First-principles data

Within DFT-PBEsol, a neutral Ti monovacancy (VTi) in CaTiIr₂Ge (space group I-4m2, tetragonal) (25-atom cell) is found to have a near-Fermi-level density of states (DOS, window half-width ≈ 0.4 eV) of 0.614 states/eV per atom. Within DFT-r2SCAN, a Ce atom occupying a Ta lattice site (CeTa) in Ta₂O₅ (space group Cmmm, orthorhombic) (1 in 12) (remark: doubtful) is found to have a substitution energy E_sub of 2.25 eV. Within DFT-HSE06, a Ba atom occupying a Sr lattice site (BaSr) in Sr₄As₂Te (space group Fd-3m, cubic) (3.12% Ba) is found to have a calculated largest eigenvalue gap in the neighborhood of the Fermi level of 1.861 eV and a calculated energy gap between occupied and unoccupied states of 1.861 eV. ordered Si₀.₅Ge₀.₅ (space group C2, monoclinic) was studied in DFT-r2SCAN, where its calculated smallest valence-to-conduction band gap at the same k-point equals 1.452 eV. the D019 MoCo₃(0001) surface (8.1 Å film) was studied in EAM (force field), where its surface energy per unit area equals 1.77 J/m². Within HISS, Ni substituting for Bi (site 2 of 2) in BiTaO4 (space group P-1) (25% Ni) is found to have a calculated largest eigenvalue gap in the neighborhood of the Fermi level of 2.902 eV, a calculated energy gap between occupied and unoccupied states of 2.902 eV, a net spin magnetisation per cell of 1 Bohr magnetons and a highest spin magnetic moment among all atomic sites of 0.943 Bohr magnetons. When undoped BiTaO4 (P-1) is measured, the band gap is 2.77 eV (powder, UV-visible diffuse reflectance). the Ba₂LaRhO₆(110) surface (space group Fm-3m, cubic) (9.0 Å film) was studied in DFT-HSE06, where its calculated band gap equals 0.00 eV. A neutral S-on-Pt antisite defect (SPt) (next to 3 S and 3 Se) in SnPt₃S₄Se₄ (space group Cm, monoclinic) (36-atom cell) was studied in rVV10, where its calculated largest eigenvalue gap in the neighborhood of the Fermi level equals 0.247 eV and its calculated energy gap between occupied and unoccupied states equals 0.247 eV. The (101) surface of Ta3IrRh2 (space group P4/mmm) (11.0 Å film) was studied in DFT-HSE06, where its calculated band gap equals 0.00 eV. Within DFT-r2SCAN, an As atom occupying a Pd lattice site (AsPd) (4-fold site) in Pd₂Si (space group P31m, trigonal) (1 in 18) is found to have a substitution energy E_sub of 3.32 eV. Within DFT-HSE06, the Sc₂Pd₂Ga(100) surface (space group Immm, orthorhombic) (6.4 Å film) (remark: doubtful: it includes the strain energy of another functional's geometry) is found to have a surface energy per unit area of 1.59 J/m². Within HISS, the Sr₂CaBN₃(110) surface (space group P4/mmm, tetragonal) (7.8 Å film) is found to have an EA of 1.30 eV. Within BEEF-vdW, EuCdSn (space group P6₃mc, hexagonal) is found to have an electron spin polarization in an energy window around EF of 94.14 % and a highest spin magnetic moment among all atomic sites of 6.641 Bohr magnetons. Within DFT-PBEsol, LaYPd₅Ga₂ (space group P4/mmm, tetragonal) is found to have a near-Fermi-level density of states (DOS, window half-width ≈ 0.4 eV) of 0.508 states/eV per atom. Ti substituting for Hg in stannite Cu2HgSiTe4 (space group I-42m) (1 in 4) was studied in DFT-PBEsol (remark: doubtful: the moment doesn't fit the electron count, so bands are partly filled on this k-mesh), where its calculated energy gap between occupied and unoccupied states equals 0.000 eV. Within r²SCAN+SOC, Sc8Bi3SbS4 (space group Fmm2) (remark: doubtful: it includes the strain energy of another functional's geometry) is found to have a ΔE_mix vs. Pmmn Sc₂SbS and Pmmn Sc₂BiS of 1.492 meV/atom. Within PET-MAD-S 1.6 (machine-learned potential), SrAgAl₂Si (space group Imm2, orthorhombic) is found to have an isotropic shear modulus μ (Hill approximation) of 43.18 GPa, a polycrystalline Young's modulus (Hill) of 106.7 GPa, a Poisson's ratio (Hill) of 0.236, a longitudinal wave velocity of the polycrystalline aggregate of 5.303 km s⁻¹, a shear sound speed (polycrystalline) of 3.118 km s⁻¹ and a Debye characteristic temperature from elastic data of 374.4 K. Within MS-B86bl, the LaYPt₂(110) surface (space group Amm2, orthorhombic) (10.2 Å film) (remark: doubtful: it includes the strain energy of another functional's geometry) is found to have a surface energy per unit area of 0.94 J/m². A substitutional Ru dopant (RuTi) in hexagonal close-packed Ti (1 in 36) was studied in DFT-r2SCAN, where its near-Fermi-level density of states (DOS, window half-width ≈ 0.4 eV) equals 1.198 states/eV per atom. Within vdW-DF3-opt2, a Si atom occupying a C lattice site (SiC) in a sheet of LiCN₄H₂O (1 in 4) (remark: doubtful) is found to have an ionisation energy of 5.54 eV. A 2D form of CrSeI (space group P2₁/m, monoclinic) (1 layer) was studied in r²SCAN+SOC, where its highest spin magnetic moment among all atomic sites equals 3.221 Bohr magnetons and its largest orbital moment magnitude on any atom equals 0.015 Bohr magnetons. Within DFT-PBEsol, the Sc₂Cu₂Zn(100) surface (space group P4/mbm, tetragonal) (10.5 Å film) is found to have a work function Φ of 3.27 eV. Within DFT-HSE06, the half-Heusler ZrPdGe(110) surface (space group F-43m, cubic) (8.6 Å film) is found to have a calculated smallest valence-to-conduction band gap at the same k-point of 0.450 eV. Pt₄Ni₅ (space group I4/mmm, tetragonal) was studied in HSEsol, where its calculated band gap equals 0.00 eV.